Ca2 Ga1 Sc3 Te8 (#6), using the Ca2Al3GaTe8 cell parameters by rSCAN → calculated smallest direct gap 1.362 eV
YB (Cmcm) by MACE-MPA-0 (machine-learned potential) (remark: without LO-TO splitting) → highest zone-center phonon frequency 877 cm⁻¹
ordered Mg0.2Cd0.8S (#160), under biaxial strain of -1.2% in the (11-20) plane by HSE06 → strain normal to the (11-20) plane 1.169 %
In1 Ir1 Rh1 Ta1 (#119) by rSCAN → volume 16.1 Å³ per atom
Sc2Rh4Cu2B (I4/mmm) by HSE06 → formation energy -0.86 eV per atom
ordered Mg0.5Cd0.25Zn0.25O (#166) by PBEsol (remark: doubtful) → hole mass (harmonic mean over directions) 1.073 m_e
Cl6 Cs2 Li1 Sc1 (#164) by PBEsol → volume 27.5 Å³ per atom [experimental value: Cl6 Cs2 Li1 Sc1 (R-3m): volume = 27.66 Å³/atom (diffraction)]
Hf1 Ir1 Nb1 Ti1 (#216) by r2SCAN → formation energy -0.50 eV per atom
Cu2 Sb1 Ti1 (#123) by r2SCAN → lattice constant a 3.903 Å, lattice constant c 4.019 Å, density 8.047 g/cm³, mean distance to the nearest neighbour 2.760 Å
Ge1 Mn1 Rb2 S4 (#121) by r2SCAN+rVV10 (remark: doubtful) → hole mass (harmonic mean over directions) 5.436 m_e
Ba1 F5 Zn1 (#15) by r2SCAN → density of states within about 0.4 eV of the Fermi level 0.611 states/eV per atom
RbMgSbI6 (P312) by HSE06+BSE → binding energy of the lowest direct exciton 0.707 eV, energy of the lowest bright exciton 2.489 eV
In1 Li1 S2 (#156) by PBEsol → hole mass (harmonic mean over directions) 0.647 m_e, shear modulus (Hill average) 14.90 GPa, Young's modulus (Hill average) 40.77 GPa, elastic constant C11 99.01 GPa, elastic constant C12 42.07 GPa
Ga1 Mg4 Sn1 (#123) by PET-OMAD-S (machine-learned potential) → volume 23.9 Å³ per atom
Ag4 S2 Te2 Ti1 (#5) by TASK → calculated band gap 1.58 eV
Ir1 Ti1 Zn2 (#216) by PBEsol+DMFT → largest lasting moment of a d shell in the paramagnet 0.203 μB, largest instantaneous moment of a d shell 1.641 μB, mass enhancement of the quasiparticles 1.132